Computed values

nickel trialuminide (NiAl₃) [Cmcm] was studied in vdW-DF-cx, where its volume equals 14.7 Å³/atom.
Within HSE06+D3(BJ), In₄TeSe₂S [Cm] is found to have a volume of 28.9 Å³/atom.
Sr2AuSb [P4/mmm] was studied in r2SCAN, where its volume equals 30.7 Å³/atom.
Within SevenNet-l3i5 (machine-learned potential), SrSnSb2O8 [C2/m] is found to have a volume of 16.4 Å³/atom.
Si₂CGe [P-4m2] (at 10 GPa) was studied in r2SCAN+D3(BJ)-ATM, where its volume equals 13.9 Å³/atom.
Ca₂In₂S₅ [P-3m1] (+1.6% (0001) biaxial strain) was studied in rVV10, where its volume equals 26.1 Å³/atom.
VO4 [C2/c] was studied in rVV10, where its volume equals 11.7 Å³/atom.
Fe7Ni [R-3m] was studied in EAM (force field), where its volume equals 11.7 Å³/atom.
Experiment gives unstrained Li2O (Fm-3m) a volume of 8.22 Å³/atom (diffraction). Within r2SCAN, anticotunnite dilithium oxide ([010] axis strained uniaxially by +0.5%) is found to have a volume of 7.6 Å³/atom.
Within HSE06, Cd4SSe2Te [R3m] is found to have a volume of 29.6 Å³/atom.
YOsGe3 [I4mm] was studied in LDA, where its volume equals 18.4 Å³/atom.
Mg₂CdZnO₄ [P-4m2] ([001] axis strained uniaxially by +0.5%) was studied in BLYP, where its volume equals 13.7 Å³/atom.
SrCuGe3 [I4mm] was studied in PBEsol, where its volume equals 19.5 Å³/atom.
BaGa [R-3m] ([11-20] axis strained uniaxially by -3%) was studied in HSE06, where its volume equals 38.9 Å³/atom.
In experiments on unstrained NbSe2 (P-6m2), the volume is 22.24 Å³/atom (diffraction). Within rVV10, 1T-niobium(IV) selenide [P-3m1] ([1-100] axis strained uniaxially by +0.75%) is found to have a volume of 22.8 Å³/atom.
NaIrTe₂ [P6₃/mmc] (+0.75% (0001) biaxial strain) was studied in HSE06, where its volume equals 26.2 Å³/atom.